{"formula": "Fe3Al2Si3", "sg": "P-1", "case": "Li substituting for Al (15-fold site), 1 in 8", "xc": "DFT (PBEsol)", "remark": "doubtful", "M_tot per cell [μ_B]": 0.217, "maximum local spin moment [μ_B]": 0.069}
{"formula": "cubic Ni2SiO4", "sg": "Fd-3m", "xc": "HSE06 hybrid DFT", "calculated largest gap near E_F [eV]": 4.622, "calculated energy separation between the highest filled and lowest empty states [eV]": 4.622, "maximum local spin moment [μ_B]": 1.713, "measured": "Ni2SiO4 (Pnma): ordered moment = 2.03 μB (for Ni, 2 K, neutron powder diffraction)"}
{"formula": "orthorhombic VCo5", "sg": "Cmmm", "xc": "MACE-MPA-0 (machine-learned potential)", "remark": "without LO-TO splitting", "highest phonon wavenumber at q = 0 (without LO–TO splitting) [cm^-1]": 246}
{"formula": "Hf2Zr4Si3", "sg": "Amm2", "xc": "TM", "electronic density of states near the Fermi level (within about 0.4 eV) [states/eV per atom]": 0.665, "mixing enthalpy with respect to P-62m Hf2Si and P-62m Zr2Si [meV per atom]": -26.82}
{"formula": "Sr3Ti2O6", "sg": "I4/mmm", "case": "(101) surface, 11.5 Å film", "xc": "DFT (PBEsol)", "electronic density of states near the Fermi level (within about 0.2 eV) [states/eV per atom]": 0.380}
{"formula": "Ta4MoSSe9", "sg": "Cm", "case": "Bi substituting for Se (site 9 of 9), 1 in 27", "xc": "OFR2", "remark": "doubtful: it includes the strain energy of another functional's geometry", "substitution energy [eV]": 2.12}
{"formula": "tetragonal Ag7Al", "sg": "I4/mmm", "case": "(100) surface plane, thickness t = 4.0 Å", "xc": "HSE06 hybrid DFT", "work function φ [eV]": 4.29}
{"formula": "orthorhombic La2Pd2Cu", "sg": "Immm", "xc": "HSE06 hybrid DFT", "electronic density of states near the Fermi level (within about 0.2 eV) [states/eV per atom]": 0.594}
{"formula": "orthorhombic IrGaS", "sg": "Pmn21", "case": "point defect Br_{S}, 1 out of 8", "xc": "r2SCAN meta-GGA", "calculated largest gap near E_F [eV]": 0.359, "calculated energy separation between the highest filled and lowest empty states [eV]": 0.000}
{"formula": "rhombohedral Ta2Nb5", "sg": "R-3m", "case": "(0001) surface plane, thickness t = 6.6 Å", "xc": "HSE06 hybrid DFT", "calculated band gap [eV]": 0.00}
{"formula": "tetragonal UPAs", "sg": "P4/nmm", "case": "(100) surface plane, thickness t = 5.7 Å", "xc": "MACE-MPA-0 (machine-learned potential)", "surface energy [J/m^2]": 1.49}
{"formula": "cubic NbO", "sg": "Pm-3m", "case": "(110) surface plane, thickness t = 3.9 Å", "xc": "r2SCAN meta-GGA", "work function φ [eV]": 3.06}